DFT results

According to PBE, hercynite (FeAl2O4) has a lattice constant a of 8.208 Å, a density of 4.176 g/cm³, a mean distance to the nearest neighbour of 1.944 Å, a shortest distance from Al to its first shell of neighbours of 1.937 Å and a longest distance from Al to its first shell of neighbours of 1.937 Å. Measurements on it find a = 8.156 Å (diffraction) and a density of 4.26 g/cm³ (spinel, calculated from cell).